First-principles data

Mg-Cu compound Mg3Cu5 (C222), -2% uniaxial strain along [001]; EAM (force field); average volume per atom 16 Å³ per atom
ordered W0.25Mo0.75Te2 (Imm2), +2.4% uniaxial strain along [010], other dimensions held; rev-vdW-DF2 (remark: doubtful); electron effective mass 0.49 mₑ
Mn3CoSi4 (R3); PBE; electronic density of states near the Fermi level (within about 0.2 eV) 0.641 states/eV per atom; DOS spin polarization near EF -24.81 %; maximum site-projected spin moment 0.673 Bohr magnetons
SnSi5C2Ge4 (Pm); PBEsol; minimum first-shell distance around Si 1.860 Å; distance from silicon to the furthest atom in its first coordination sphere 2.502 Å
Ga3NPAs (P3m1); PBE; E_f -0.2 eV per atom
CdHgZnS3 (cadmium mercury zinc sulfide) (P3m1); PBEsol; bulk modulus K 65 GPa
W-Re compound W3Re (P2/m); EAM (force field); lowest q = 0 optical phonon frequency ν_opt (minus sign if imaginary) 117.2 cm-1
LiGaCl4 (lithium gallium chloride) (C2/m), +1.5% uniaxial strain along [010]; PET-OMat-S+D3(BJ) (machine-learned potential); average volume per atom 21 Å³ per atom
AlBN2 (P-4m2), -1% biaxial strain in the (110) plane; PBEsol; computed lowest direct bandgap 2.834 eV
Mg-Cu compound MgCu2 (Fd-3m); rVV10 (remark: without LO-TO splitting); highest phonon wavenumber at q = 0 (without LO–TO splitting) 298 cm-1
CsLiTa2O6 (cesium lithium tantalum oxide) (Fm-3m); PBE (remark: doubtful); harmonic average of the effective mass of holes over crystal directions 1.547 mₑ
Zn4S2SeTe (P3m1), P3m1 order with 30% unlike pairs; PET-OMat-S (machine-learned potential); average volume per atom 23 Å³ per atom
Rh-Pd compound RhPd (R-3m), +2.25% biaxial strain in the (0001) plane; PET-MAD-S 1.6 (machine-learned potential); E_strained − E_unstrained 17.40 meV per atom; half-trace of the in-plane stress tensor (compression negative) 8.235 GPa
rutile SnO2 (P42/mnm); PBEsol; average volume per atom 13 Å³ per atom; vs lab value: volume 11.91 Å³/atom (diffraction)
wurtzite AlAs; PBE; average volume per atom 24 Å³ per atom; vs lab value: AlAs (F-43m): volume 22.67 Å³/atom (diffraction)
Co-Pd-Pt-Cu compound Co2PdPtCu4 (P4mm), at 15 GPa; PBE; relative volume variation -7.290 %
SrPbZrOsO6 (I-4); MACE-MPA-0 (machine-learned potential); E_f -2.2 eV per atom
Hf2Ti2AlN3 (P-3m1); PBE; electronic density of states near the Fermi level (within about 0.4 eV) 0.286 states/eV per atom
SiO2 (P6522); PBEsol; computed electronic band gap 5.7 eV; vs lab value: SiO2 (quartz, P3121): band gap 9.0 eV (approximate)
ordered In0.5Al0.5N (Cm); RPBE; computed electronic band gap 1.1 eV; vs lab value: In0.5Al0.5N (alloy, wurtzite, P63mc): optical gap 2.56 eV (film, sputtered on sapphire, degenerate n-type 10^20-10^21 cm-3, Burstein-Moss shifted)
WSe2 (tungsten selenide), nanosheet; HSE06; computed electronic band gap 2.2 eV
CuBiNF (P3m1); BLYP; average volume per atom 19 Å³ per atom
Zr4Al2CN (P-3m1); PBE; E_f -0.9 eV per atom
HfGeO4 (Pnc2); LAK; computed electronic band gap 3.9 eV